Simulation summary

Within GAM, orthorhombic ordered CdSe0.75S0.25 (Amm2, No. 38) is found to have a V/N of 31.8 Å3/atom. Within r2SCAN-L, orthorhombic tungsten phosphide is found to have a V/N of 14.8 Å3/atom. Experiment gives it a volume of 14.39 Å³/atom (diffraction). Within HISS+SOC, orthorhombic ordered PbHf0.5Ti0.5O3 (Imm2, No. 44) (at 8 GPa) is found to have a V/N of 13.1 Å3/atom. Within r²SCAN, ZrNbN2 (C2/m) is found to have a V/N of 11.4 Å3/atom. trigonal In2GaTe3 (P-3m1, No. 164) (-1% biaxial strain in the (0001) plane) was studied in PBEsol, where its V/N equals 27.4 Å3/atom. hexagonal ordered Zr2Se0.5S0.5 (P-6m2, No. 187) was studied in revTPSS, where its V/N equals 20.8 Å3/atom. Within LDA, tetragonal CaRhCoP2 (I-4m2, No. 119) is found to have a V/N of 14.1 Å3/atom. Within r²SCAN, tetragonal BeZn2HgTe4 (P-42m, No. 111) is found to have a V/N of 28.6 Å3/atom. Within HSE06, trigonal Sn3Sb2Se6 (P-31m, No. 162) is found to have a V/N of 29.0 Å3/atom. monoclinic Zn2Sn2AsBiSb2 (C2, No. 5) was studied in LDA, where its V/N equals 29.1 Å3/atom. Within r²SCAN, orthorhombic NaNCO (Cmcm, No. 63) is found to have a V/N of 14.2 Å3/atom. IrB2 (P63/mmc) was studied in r2SCAN+SOC, where its V/N equals 9.5 Å3/atom. Within PBEsol, monoclinic Y3Sc5O4 (C2, No. 5) is found to have a V/N of 16.8 Å3/atom. tetragonal ordered TaNbGe0.5Si0.5 (P4mm, No. 99) was studied in HSE06, where its V/N equals 16.6 Å3/atom. cubic ZrAuIn (F-43m, No. 216) (-2.25% biaxial strain in the (111) plane) was studied in vdW-DF3-opt2, where its V/N equals 21.8 Å3/atom. Ba3SrCa4Sb4 (Amm2) was studied in PBEsol, where its V/N equals 35.4 Å3/atom. rhombohedral zinc germanium nitride (R-3m, No. 166) was studied in PBEsol, where its V/N equals 9.5 Å3/atom. As measured, ZnGeN2 (Pna21) has a volume of 11.40 Å³/atom (diffraction). Within r²SCAN, cubic ZrPtGe (F-43m, No. 216) (at 6 GPa) is found to have a V/N of 18.9 Å3/atom. Experiment gives ZrPtGe (Pnma) at ambient pressure a volume of 16.91 Å³/atom (295 K, diffraction). Within LDA, CdAs2 (I4122) (+0.8% uniaxial strain along [001]) is found to have a V/N of 23.9 Å3/atom. Within MACE-MPA-0 (machine-learned potential), NaSr2InI2Br4 (P1) is found to have a V/N of 40.8 Å3/atom. Within LDA, GaB2NSb2 (P3m1) is found to have a V/N of 15.6 Å3/atom. tetragonal YAu3Ge (P4mm, No. 99) was studied in r²SCAN, where its V/N equals 20.2 Å3/atom. hexagonal KBC (P-6m2, No. 187) was studied in PBEsol+D3(BJ), where its V/N equals 11.1 Å3/atom. beta-Y2Si2O7 (C2/m) was studied in SevenNet-0 (machine-learned potential), where its V/N equals 13.4 Å3/atom. When it is measured, the volume is 12.92 Å³/atom (280 K, diffraction).